DFT results

1. Ca2LaYZn2 (Pm): HSE06 volume 30 Å³ per atom
2. Al6P5As (P-4m2), -0.8% uniaxial strain along [001]: HSE06 calculated smallest direct gap 2.172 eV
3. HgCd3STe3 (R3m): rev-vdW-DF2 formation energy -0.4 eV per atom
4. S$_2$SnTe$_2$Ti (#5): PBEsol (remark: doubtful) mean electronic relative permittivity 7.810, long-wavelength refractive index (mean over directions) 2.795
5. Fe$_3$PbSn$_2$ (#187): BEEF-vdW calculated band gap 0.0 eV
6. AlAsCdS (#160): HSE06 volume 24 Å³ per atom
7. La$_3$OZn (#221), using the MgLa$_3$O cell parameters: r2SCAN lowest optical phonon at the zone centre (negative if imaginary) 57.64 cm⁻¹
8. WMn2Si (Fm-3m): r2SCAN lattice constant a 5.755 Å, density 11.22 g/cm³, mean distance to the nearest neighbour 2.492 Å
9. ordered Sn$_{0.2}$Ge$_{0.2}$Si$_{0.6}$ (#160): mBEEF (remark: doubtful: it includes the strain energy of another functional's geometry) formation energy 0.1 eV per atom
10. SrMg4InPd2 (Immm): optB88-vdW (remark: doubtful: it includes the strain energy of another functional's geometry) energy of mixing from SrMg5Pd2 and SrIn5Pd2 in the Immm structure -18.91 meV/atom
11. MgPb2S2Se (I4/mmm): PBEsol elastic constant C13 21.48 GPa, elastic constant C33 121.0 GPa, elastic constant C44 6.79 GPa, Poisson's ratio (Hill average) 0.332
12. ordered HgSe$_{0.375}$Te$_{0.625}$ (#156): PBEsol formation energy -0.1 eV per atom
13. Cu (Fm-3m), +2% uniaxial strain along [001]: r2SCAN volume 11 Å³ per atom; vs observed: unstrained Cu (Fm-3m): volume = 11.60 Å³/atom (diffraction)
14. 2H-tungsten(IV) telluride, uniaxially strained by +2% along [0001]: r²SCAN+rVV10 lowest optical phonon at the zone centre (negative if imaginary) 18.39 cm⁻¹, mean lattice thermal conductivity at 300 K 17.12 W/(m K), lattice thermal conductivity across the c axis at 300 K 25.05 W/(m K), lattice thermal conductivity along the c axis at 300 K 1.267 W/(m K), mean lattice thermal conductivity at 300 K with a single isotope of each element 17.64 W/(m K)
15. Cr$_2$Ni$_3$P$_3$Pd (#38): TPSS (remark: doubtful: it includes the strain energy of another functional's geometry) energy of mixing from PdNiP and CrNiP in the P-62m structure -14.63 meV/atom
16. A15 AuV$_3$, biaxially strained by +1.6% in the (110) plane: PBEsol lowest optical phonon at the zone centre (negative if imaginary) 75.69 cm⁻¹